Computed values

rhombohedral InSbGeTe4 [R3m], (0001) biaxial strain, ε = +2% by TASK → calculated smallest direct gap 0.862 eV
orthorhombic LaAuOS [Cmme] by PBEsol+D3 → calculated smallest direct gap 0.924 eV
tetragonal AuBS2 [I-42d] by RS-DDH → calculated smallest direct gap 2.457 eV
tetragonal Hf2TiSiO8 [I-4m2], pressurized to 6 GPa by DD-r2SCANH → calculated smallest direct gap 6.654 eV
rhombohedral MgZn4S2Se3 [R3m] by HSE06 → calculated smallest direct gap 2.558 eV
tetragonal YInSbAsO8 [I-4m2] by HSE06 → calculated smallest direct gap 3.557 eV
orthorhombic ordered Sc0.75Ga0.25N [Cmmm], with the lattice vectors of Sc3InN4 by HSE12s → calculated smallest direct gap 1.850 eV
KZrPO5 [C2/c], on the lattice of AgZrPO5 by RS-DDH → calculated smallest direct gap 6.976 eV
hexagonal CaCN2 [P63/mmc] by LDA → calculated smallest direct gap 3.398 eV
rhombohedral TlScF6 [R-3] by M06-SX → calculated smallest direct gap 7.055 eV
trigonal BaIrRhO6 [P312], uniaxial [0001] strain of +1% by HSE06 (remark: doubtful) → calculated smallest direct gap 0.725 eV
cubic Cs2KTlCl6 [Fm-3m] by HSE06 → calculated smallest direct gap 3.779 eV
rhombohedral Sb2S2Se [R-3m] by HSE12 → calculated smallest direct gap 1.029 eV; vs experiment: Sb2S2Se (alloy, Pnma): band gap = 1.42 eV (film, optical transmission)
orthorhombic BaSn3Te4 [Cmmm], with the lattice vectors of BaPb3Te4 by MS0 → calculated smallest direct gap 0.476 eV
tetragonal Rb5AuI4 [I4/mmm], (001) biaxial strain, ε = +1% by HSE06 → calculated smallest direct gap 3.530 eV
GeHgSe2 [R3m], on the lattice of SnHgSe2 by TPSS → calculated smallest direct gap 0.477 eV